fluorite-type Al2Cu [Fm-3m], at 10 GPa / EAM (force field) / lowest zone-center optical phonon frequency (negative if imaginary) 264.2 1/cm
wurtzite zinc sulphide / DFT-LDA (remark: without LO-TO splitting) / ω_max(Γ) 352 1/cm [expt.: ZnS (F-43m): highest zone-centre phonon 276.9 cm⁻¹ (inelastic neutron scattering at room temperature)]
iridium ditelluride (IrTe2) [C2/m], -1% biaxial strain in the (001) plane / PW91 / density of electronic states g(E) within roughly 0.2 eV on either side of the Fermi level 0.258 states/eV per atom / E_strained − E_unstrained 2.576 meV atom⁻¹ / mean in-plane normal stress in the tension-positive convention -1.661 GPa
ScPb2TaO6 [Amm2], -1% biaxial strain in the (001) plane / DFT (r2SCAN) / E_strained − E_unstrained 2.425 meV atom⁻¹ / mean in-plane normal stress in the tension-positive convention -2.849 GPa